First-principles data

[the RPA on the volume (on r2SCAN's orbitals)] Mg2SeS [P-4m2]: volume by the RPA = 24.18 Å³ per atom
[G0W0@HSE06 with spin-orbit coupling] pilsenite (Bi4Te3) [R-3m], start: HSE06: margin of the class by G0W0 = 0.11 eV
[DFT (r2SCAN)] Ti3SiC2 [P6_3/mmc]: density = 4.51 g/cm³, energy above competing phases = -9 meV/atom, cohesive energy = 6.59 eV/atom, states at Fermi level = 0.36 per eV per atom; vs expt.: density 4.52 g/cm³ (theoretical (X-ray) density)
[r2SCAN+DMFT at 600 K with a fixed double counting] Fe2Pr2Si2C [C2/m] (remark: 4f levels left out; 4f moments left out): magnetic ions' share of the states at the poorer edge of the gap by DMFT, taken as 0 if there is no gap or a wide band sets it = 0.00 %, mean lasting moment of the Fe atoms by DMFT = 0.15 μB
[hybrid DFT (HSE06)] LiCl [P6_3mc]: theoretical least direct gap = 7.41 eV; vs expt.: LiCl (NaCl structure, Fm-3m): band gap 9.4 eV
[DFT (r2SCAN)] Ti2Ge [I4/mcm]: shear modulus = 100 GPa, Young's modulus = 242 GPa
[r2SCAN+U] BaCaVO9P2 [P2_1/c] (remark: the magnetic order is undecided): magnetic moment = 0.1 μB per atom
[DFT (PBEsol)] MoAlB MAB phase [Cmcm]: shear modulus = 149 GPa, Young's modulus = 366 GPa; vs expt.: shear modulus 151.2 GPa (layered orthorhombic MoAlB, ceramic, 300 K, resonant ultrasound spectroscopy), Young's modulus 372.9 GPa (layered orthorhombic MoAlB, ceramic, 300 K, resonant ultrasound spectroscopy)
[r2SCAN+rVV10] Cd2Sn2Sb3P [C2], (001) surface: surface energy = 0.6 J/m²
[DFT (r2SCAN)] V2ScO4 [I4_1/amd]: formation energy = -2.9 eV per atom
[PBEsol+DMFT at 600 K, paramagnetic] VAlO3 [R-3]: largest instantaneous local moment along one axis by DMFT = 2.15 μB, paramagnet's largest lasting local moment along one axis by DMFT = 1.93 μB, gap of the paramagnet by DMFT = 0.73 eV
[DFT (r2SCAN)] CoNi5S8 [R-3m]: magnetic moment = 0.0 μB per atom
[DFT (r2SCAN)] Y5Ge3 [P63/mcm]: magnetic moment = 0.0 μB per atom
[DFT (r2SCAN)] D022 Pd3Ta [I4/mmm]: magnetic moment = 0.0 μB per atom
[DFT (r2SCAN)] Cd2Ge2AsP3 [C2], (31-1) face: surface energy = 0.8 J/m²
[DFT (r2SCAN)] SnInCo [Pnma]: bulk modulus = 77 GPa
[hybrid DFT (HSE06)] HgMgSi2As4 [I-4]: theoretical band gap = 1.5 eV
[DFT (r2SCAN)] SrZr(BO3)2 [R-3]: theoretical band gap = 5.3 eV
[r2SCAN+rVV10] MgCsCl3 [P6_3/mmc]: formation energy = -2.4 eV per atom
[PBEsol+DMFT at 600 K, paramagnetic] RuCa2O4 [P2_1/c]: mass enhancement by DMFT = 3.14, electronic heat capacity coefficient γ by DMFT, per formula unit = 34.5 mJ/(mol K²), largest instantaneous local moment along one axis by DMFT = 1.92 μB, paramagnet's largest lasting local moment along one axis by DMFT = 1.37 μB, gap of the paramagnet by DMFT = 0.0 eV
[r2SCAN+DMFT at 600 K] RuLi2O3 [C2/m]: magnetic ions' share of the states at the poorer edge of that gap = 0.00 %
[r2SCAN+rVV10] InSiTe3 [P-31m], (0001) face: ionization energy = 5.4 eV
[DFT (r2SCAN)] Hf2Ag3F14 [C2/m], (100) face: ionization energy = 8.2 eV
[DFT (r2SCAN)] GaSe2 [P-1]: electronic permittivity by r2SCAN = 6.82
[DFT (r2SCAN)] cubic perovskite ZnKF3: bulk modulus = 85 GPa; vs expt.: bulk modulus 77.6 GPa (from measured elastic constants)
[DFT (r2SCAN)] Cu2Sr3O5 [Immm], spin polarization neglected: bulk modulus = 113 GPa
[DFT (PBEsol)] Fe3Co4Ga [P4/mmm]: formation energy = -0.1 eV per atom
[derived from the RPA on a second structure type (on r2SCAN's orbitals)] β-GaN: absolute RPA energy difference from the rock-salt form = 464 meV per atom
[AFQMC on cohesion (with the RPA's size correction)] ZnBeSi2P4 [I-4]: cohesive energy by AFQMC = 3.98 eV per atom, share of the cohesive energy that comes from correlation = 43 %
[r2SCAN+DMFT at 600 K, paramagnetic] V2NbO6 [P1]: largest instantaneous local moment along one axis by DMFT = 2.15 μB, paramagnet's largest lasting local moment along one axis by DMFT = 1.90 μB
[DFT (r2SCAN)] FeNdCa2O6 [Pc], (111) face (remark: may be polar): surface energy = 1.1 J/m²
[DFT (r2SCAN)] Pb4NaCs3 [Cmcm]: volume = 45 Å³ per atom; vs expt.: volume 43.46 Å³/atom (diffraction)